Pd₅VAs (space group P4/mmm) was studied in HSE06 (remark: doubtful: the cell isn't fully relaxed), where its atomic volume equals 15.5 Å³ per atom.

Within r2SCAN, RuHfGe (space group Pnma) is found to have an atomic volume of 16.4 Å³ per atom.

CeCu2Al3 (space group P6/mmm) was studied in SevenNet-0 (machine-learned potential), where its atomic volume equals 17.1 Å³ per atom.

AlTi₂C MAX phase was studied in optB88-vdW, where its atomic volume equals 14.0 Å³ per atom.

Within PBEsol, Zr₃O (space group P6₃22) (-0.5% biaxial strain in the (0001) plane) is found to have an atomic volume of 17.3 Å³ per atom. Measurements on unstrained Zr3O (R-3c) find a volume of 17.83 Å³/atom (diffraction).

Within r2SCAN, Au₂USi₂ (space group P4/nmm) (remark: not the ground state) is found to have an atomic volume of 18.8 Å³ per atom.

Within r2SCAN+rVV10, BiTiO₃ (space group Pm3̄m) is found to have an atomic volume of 12.1 Å³ per atom.

Al₃Ga₅Se₇S (space group P3m1) (at 1 GPa) was studied in MACE-MPA-0+D3(BJ) (machine-learned potential), where its atomic volume equals 23.8 Å³ per atom.